DFT results

Experiment gives ScPt (Pm-3m) a volume of 17.45 Å³/atom (diffraction). When B2 ScPt (space group Pm-3m) is calculated with rVV10, the atomic volume is 18 Å^3/atom.
When BaHgSe2 (space group Pmc21) is calculated with HSE06+D3, the E_f is -1.4 eV atom⁻¹.
In the lab, CuGaS2 (I-42d) shows a bulk modulus of 94 GPa (chalcopyrite). We ran optB86b-vdW, under hydrostatic pressure on chalcopyrite CuGaS2 and found that its bulk elastic modulus is 81 GPa.
When Ba2MgWO6 (Fm-3m) is measured, a = 8.099 Å (powder X-ray diffraction). When cubic double perovskite Ba2MgWO6 is calculated with optB88-vdW, the lattice constant a is 8.137 angstrom.
We ran HSEsol on CaC2 (space group I4/mmm) and found that its computed smallest direct gap is 3.63 eV.
We ran AM05 on KInS2 (space group C2/c) and found that its computed smallest direct gap is 2.18 eV.
Experimentally, NiTa2O6 (P42/mnm) has a = 4.7, c = 9.1 Å (trirutile). When NiTa2O6 (space group P4_2/mnm) is calculated with DFT-HSE06, the lattice constant a is 4.729 angstrom and the unit-cell parameter c is 9.102 angstrom.
When CeN (Fm-3m) is measured, the volume is 15.73 Å³/atom (diffraction). When CeN (space group Fm-3m) is calculated with r²SCAN+D3, the atomic volume is 16 Å^3/atom.
In the lab, Be3Al2Si6O18 (P6/mcc) shows a refractive index of 1.57 (beryl, at 589 nm, mean index) and a size of the birefringence of 0.006 (beryl, at 589 nm, uniaxial negative). We ran DFT-r2SCAN on Be3Al2Si6O18 (space group P6/mcc) (cell and ions relaxed in r2SCAN+rVV10) (remark: of the electrons alone, at long wavelengths) and found that its refractive index is 1.56 and its birefringence Δn is 0.00156.
We ran DFT-r2SCAN on LiSn2As2 (space group R-3m) and found that its lattice constant a is 4.003 angstrom and its unit-cell parameter c is 25.766 angstrom.
Experiment gives YCd4O(BO3)3 (Cm) a volume of 11.94 Å³/atom (293 K, diffraction). When YCd4O(BO3)3 (space group Cm) is calculated with RPBE, the atomic volume is 13 Å^3/atom.
We ran revPBE+D3 on SrGa2S4 (space group Fddd) and found that its atomic volume is 23 Å^3/atom.
Experimentally, CaF2 (Fm-3m) has a shear modulus of 42.74 GPa (fluorite, 298 K, Hill average of single-crystal constants, pulse ultrasonic), a Young's modulus of 110 GPa, a Poisson's ratio of 0.28 (polycrystal, hot forged), a C11 of 164.2 GPa (298 K, adiabatic) and a C12 of 44.8 GPa (single crystal). We ran DFT-HSE06 on α-CaF2 and found that its isotropic shear modulus is 41.8 GPa, its aggregate Young's modulus is 107 GPa, its isotropic transverse contraction ratio is 0.285, its single-crystal elastic constant C11 is 165 GPa, its single-crystal elastic constant C12 is 42.8 GPa and its single-crystal elastic constant C13 is 42.8 GPa.
When RhGa3 (P42/mnm) is measured, a = 6.481, c = 6.527 Å (powder XRD). We ran RPBE on RhGa3 (space group P4_2/mnm) and found that its lattice constant a is 6.598 angstrom and its unit-cell parameter c is 6.745 angstrom.
When BaMn2Sb2 (space group I4/mmm) is calculated with r²SCAN+rVV10, the atomic volume is 28 Å^3/atom.
When LiCuVO4 (Imma) is measured, a = 5.662, b = 5.809, c = 8.758 Å (diffraction, on the paper's own axes). We ran r²SCAN+D3 on distorted inverse spinel LiCuVO4 and found that its lattice constant a is 5.629 angstrom, its b-axis lattice constant is 5.724 angstrom and its unit-cell parameter c is 8.646 angstrom.
Measurements on NiS (R3m) find a formation enthalpy of -82 kJ/mol (millerite, 298.15 K). When millerite (NiS) (space group R3m) is calculated with r²SCAN-L, the E_f is -0.4 eV atom⁻¹.
Experiment gives YCo3B2 (P6/mmm) a volume of 11.11 Å³/atom (diffraction). When YCo3B2 (space group P6/mmm) is calculated with DFT-PBE, the atomic volume is 11 Å^3/atom.
When LaTi2Al20 (space group Fd-3m) is calculated with revPBE+D3, the net spin moment is 0.0 Bohr magnetons per atom.
When arcanite (K2SO4) is calculated with DFT-PBE, the bulk elastic modulus is 26 GPa.
When ZnCr2O4 (space group Fd-3m) is calculated with DFT (LDA), the electronic part of the relative permittivity (εel) is 7.16.
As measured, V3Si (Pm-3n) has a = 4.732 Å (diffraction). When cubic V3Si is calculated with AM05, the lattice constant a is 4.645 angstrom.
We ran PBE+D3 on Na2IrO3 (space group C2/m) (remark: the same as without the splitting, since it is a metal in PBE+D3) and found that its highest zone-center phonon frequency with LO-TO splitting is 536 1/cm.
When Ti2SnC MAX phase is calculated with PBE+D3, the atomic volume is 14 Å^3/atom.
Experimentally, Fe3O4 (Fd-3m) has an ordered moment of 3.7 μB (powder, for Fe, 298 K, B (octahedral) site, room temperature uncertain). When magnetite (Fe3O4) (space group Fd-3m) is calculated with revPBE, the Fe spin moment is 3.45 μB.
When Sr2CuO2Cl2 (space group I4/mmm) is calculated with r²SCAN+D3, the E_f is -2.4 eV atom⁻¹.
When Li2ZnGe (space group F-43m) is calculated with r²SCANh, the computed band gap is 0.6 eV.
When Ba3Dy2P4S16 (space group Pbcn) is calculated with BLYP, the E_f is -1.2 eV atom⁻¹.
In experiments on MnSe2 (Pa-3), the formation enthalpy is -180.5 kJ/mol (single crystal, 298.15 K, recalculated from 630-760 K with estimated heat capacity, emf). When pyrite-type MnSe2 is calculated with BLYP, the E_f is -0.3 eV atom⁻¹.
When K2AgIn3Se6 (space group C2/c) (cell and ions relaxed in r2SCAN+rVV10) is calculated with an optimally tuned hybrid with spin-orbit coupling, the computed smallest direct gap is 2.69 eV.
When B2 ZrIr is calculated with r²SCAN0, the net spin moment is 0.4 Bohr magnetons per atom.
Experimentally, Ba2YInSe5 (Cmc21) has a band gap of 2.31 eV (powder, diffuse reflectance). We ran evGW0 on Ba2YInSe5 (space group Cmc21) (on the r2SCAN+rVV10 structure) and found that its computed smallest direct gap is 2.66 eV.